Formula & Symmetry & Functional & Remark & Formation energy [eV per atom] & expt. \\
\hline
ZnBiI & Cmcm & LDA & - & -0.34 & - \\
Ba₃BrCl₅ & No. 38 & r2SCAN+D3(BJ)-ATM & - & -2.95 & - \\
MgPb₄Te₂S₂Se & No. 12 & PET-OMAD-S (machine-learned potential) & - & -0.57 & - \\
TiS₂ & No. 14 & r2SCAN & - & -1.37 & TiS2 (P-3m1): formation enthalpy -407 kJ/mol (powder, thermochemical tables of Kubaschewski et al.) \\
TaRh & No. 123 & r2SCAN & - & -0.50 & - \\
ScTaO₂ & No. 160 & r2SCAN & - & -2.21 & - \\
GeSSe & P21/m & r2SCAN & doubtful: it includes the strain energy of another functional's geometry & -0.22 & - \\
SrCu₂Al₃ & No. 191 & PET-OMAD-S (machine-learned potential) & - & -0.29 & - \\
ZrCu2In & Fm-3m & PBEsol & - & -0.27 & - \\
Cd₂HgMnS₄ & No. 160 & r2SCAN & not the ground state & -0.71 & - \\
BaSrLa₂Se₆ & No. 8 & r2SCAN & - & -2.00 & - \\
Mo₂InGaO₆ & No. 6 & HSE06 & - & -1.52 & - \\
ordered Sr₁.₇₅Ca₀.₂₅P & No. 160 & PET-MAD-S 1.6 (machine-learned potential) & - & -1.05 & - \\
Sc₃Ir₂Ag & No. 123 & HSE06 & - & -0.95 & - \\
BaZrAs2O8 & C2/m & LDA & doubtful: it includes the strain energy of another functional's geometry & -2.42 & - \\
CaNiC₂ & No. 38 & r2SCAN+rVV10 & - & -0.30 & - \\
MgLu₂O₄ & No. 64 & SevenNet-0 (machine-learned potential) & - & -3.23 & - \\
Lu₄N₂S₂Se & No. 12 & r2SCAN+D3(BJ) & - & -2.20 & - \\
KBaTi₂O₆ & No. 225 & r2SCAN & - & -2.94 & - \\
Cs2Mg2Au2Se3S & Cm & r2SCAN & - & -1.17 & - \\
PdAuAgSn₂ & No. 156 & r2SCAN & - & -0.11 & - \\
AgMgAsS₄ & No. 82 & AM05 & - & -0.35 & - \\
Ti6Al2As & P-62m & LDA & doubtful: it includes the strain energy of another functional's geometry & -0.47 & - \\
KSnO₃ & No. 99 & SevenNet-0 (machine-learned potential) & - & -1.29 & - \\
Li₂LaRhO₄ & No. 10 & PBEsol & - & -1.95 & - \\
ZrSiSb₂ & No. 38 & PET-OMat-S (machine-learned potential) & - & -0.38 & - \\
Pt2PdGe & Fmmm & optB88-vdW & doubtful: it includes the strain energy of another functional's geometry & -0.27 & - \\
AgIn2Sn & P4mm & WC & doubtful: it includes the strain energy of another functional's geometry & 0.01 & - \\
BaPdF₆ & No. 225 & HSE06 & - & -2.44 & - \\
Ir₇Sn & No. 225 & SCAN & - & 0.07 & - \\
Ba₆InGaO₁₀ & No. 121 & HSE06 & - & -2.12 & - \\
ordered Hg₀.₆Mg₀.₄Se & No. 160 & optPBE-vdW & - & -0.59 & - \\